First-principles data

GaAl2N2As in P3m1, No. 156, substitutional Cd on the Al site (site 3 of 4), site fraction 1/16 | DFT-HSE06 | density of states N(E) averaged over approximately EF ± 0.4 eV: 0.053 states/eV per atom
WMoIrAg, film, in (001) orientation,, ~10 Å thick, indexed on the ordered crystal's axes, outermost Mo replaced by Nb | DFT-HSE06 | calculated VBM–CBM gap: 0.0 eV
MnCo2Ge in Cmmm, No. 65 | DFT-r2SCAN | density of states N(E) averaged over approximately EF ± 0.4 eV: 0.425 states/eV per atom | DOS spin polarization near EF: 44.45 % | largest local magnetic moment (spin contribution): 3.114 μB; vs measured: MnCo2Ge (Fm-3m): ordered moment = 3.25 μB (for Mn, XMCD)
MgTa3Fe8 in P3m1, neutral Fe vacancy (site 2 of 4), 36-atom cell, from the pure elements | PET-OMat-S (machine-learned potential) | defect formation enthalpy ΔHf: 2.1 eV
MgAg3In3, film, in (0001) orientation,, film thickness ~11 Å, plane indexed on the ordered lattice | DFT-PBEsol | lattice parameter along the a axis: 7.949 Å | mean NN distance: 2.857 Å | thickness between the outermost atoms: 9.390 Å
β′-MoO3, substitutional Y on the Mo site (site 2 of 2), site fraction 1/8 | HLE17 | largest local magnetic moment (spin contribution): 0.652 μB
Au5Cu3 in P4/mmm, No. 123 | DFT-HSE06 (remark: doubtful: it includes the strain energy of another functional's geometry) | enthalpy of formation: -0.1 eV per atom
HfCrN in P4/nmm, No. 129, (100) surface, film 6.2 angstroms in thickness | DFT-r2SCAN (remark: doubtful) | total magnetic moment per atom: 0.0 μB/atom
Zr5Sn3P in P63/mcm, Cd substituting for Sn, 1 in 12 | PET-OMat-S (machine-learned potential) | substitution energy: 1.4 eV
CoNi2Zn in R-3m, No. 166, (10-10) surface, film 5.8 angstroms in thickness | DFT-HSE06 | density of states N(E) averaged over approximately EF ± 0.2 eV: 0.318 states/eV per atom | DOS spin polarization near EF: -13.70 % | largest local magnetic moment (spin contribution): 2.270 μB
La5Ir2Sn in Fmmm, No. 69, substitutional Bi on the Sn site, site fraction 1/4 | DFT-r2SCAN | lattice parameter along the a axis: 11.52 Å | b-axis lattice constant: 11.54 Å | c-axis lattice parameter: 14.15 Å | ⟨d⟩ from the doped site to its 10 NNs: 3.527 Å | volumetric strain based on volume per atom: 0.452 %
CsTlTeSe2 in C2/m, No. 12, (010) surface, film 10.7 angstroms in thickness | r2SCAN+rVV10 | calculated lowest direct band-gap energy E_dir: 1.032 eV
Sr2Au3Zn4Al in C222, No. 21 | DFT-r2SCAN | c-axis lattice parameter: 11.27 Å
Ca3Cd4 in Immm, No. 71 | DFT-r2SCAN | V/N: 28 Å³/atom
CaCuIn in P-62m, No. 189 | DFT-PBEsol | density of states N(E) averaged over approximately EF ± 0.2 eV: 0.544 states/eV per atom
ordered CdS0.5Se0.5 in P3m1, No. 156, neutral Se vacancy (site 1 of 2), 32 atoms/cell | DFT (LDA) | calculated widest gap in the density of states around EF: 0.985 eV | calculated gap between the highest occupied and lowest unoccupied levels: 0.985 eV
Zr2Ru2IrRh3 in Fmmm, No. 69 | DFT-PBEsol | V/N: 15 Å³/atom
Y2ScIn2 in P4/mbm, (100) surface, 7.8 Å film | DFT-HSE06 | electron work function: 3.5 eV
Mg5La2Y in I4/mmm, No. 139, (110) surface, film 5.2 angstroms in thickness | DFT-PBEsol | electron work function: 3.4 eV
Hf2AlB6, film, in (10-10) orientation,, film thickness ca. 9 Å, Miller–Bravais indices {11-20} in the underlying hexagonal lattice | DFT-PBEsol | density of states N(E) averaged over approximately EF ± 0.2 eV: 0.367 states/eV per atom
SrLaIr2Ga2 in P-3m1, No. 164, (11-20) surface, film 4.3 angstroms in thickness | vdW-DF-cx | calculated VBM–CBM gap: 0.0 eV
ordered Hf0.5Zr0.5Zn in P4/mmm, No. 123, substitutional Na on the Zr site, site fraction 1/8 | DFT-r2SCAN (remark: doubtful) | substitution energy: 1.7 eV
La3Ag2Zn in P4/mmm, (110) surface, 7.9 Å film | DFT-PBEsol | electron work function: 3.1 eV
BiSbTe3 in P21/m, No. 11 | r2SCAN+D3(BJ) | lattice parameter along the a axis: 7.517 Å | b-axis lattice constant: 4.334 Å | c-axis lattice parameter: 10.72 Å | crystal density: 6.978 g/cm3 | mean NN distance: 3.018 Å | angle between the a and c axes of the conventional cell: 103.4 °